{"compound": "Mg3CdZn2O6", "space_group": "P3m1", "method": "HSE06@PBE", "calculated minimum direct energy gap [eV]": 3.261}
{"compound": "α-Bi2Se3", "method": "GW (G0W0 from PBE)", "calculated minimum direct energy gap [eV]": 0.399, "lab value": "band gap = 0.3 eV (quintuple-layer structure, ARPES)"}
{"compound": "orthorhombic In3AlSb2P2", "space_group": "Cmm2", "system": "under 3 GPa", "method": "LAK", "calculated minimum direct energy gap [eV]": 0.922}
{"compound": "cubic perovskite AlYO3", "method": "DFT-HSE06", "calculated minimum direct energy gap [eV]": 5.050}
{"compound": "monoclinic Al2Ga4P5Sb", "space_group": "Pm", "method": "DFT-HSE06", "calculated minimum direct energy gap [eV]": 1.359}
{"compound": "rhombohedral MoAsBr", "space_group": "R3m", "system": "under 0.5 GPa", "method": "PBEsol0", "calculated minimum direct energy gap [eV]": 2.091}
{"compound": "CdHgZnS3", "space_group": "P3m1", "system": "-1.2% biaxial strain in the (0001) plane", "method": "PBE0", "calculated minimum direct energy gap [eV]": 2.021}
{"compound": "cubic perovskite CaCsBr3", "method": "LAK", "calculated minimum direct energy gap [eV]": 5.461}
{"compound": "tetragonal ZrHfO4", "space_group": "P-4m2", "system": "under 16 GPa", "method": "GW (G0W0 from PBE)", "calculated minimum direct energy gap [eV]": 6.019}
{"compound": "Ge3SiC4", "space_group": "P3m1", "method": "rev-vdW-DF2", "calculated minimum direct energy gap [eV]": 1.355}
{"compound": "Sn2ZnO3", "space_group": "Cmm2", "method": "PBE0@PBE", "calculated minimum direct energy gap [eV]": 2.527}
{"compound": "brookite (TiO2)", "system": "(010) in-plane biaxial strain of -0.8%", "method": "PBE0", "calculated minimum direct energy gap [eV]": 4.614, "lab value": "unstrained TiO2 (brookite, Pbca): band gap = 2.96 eV"}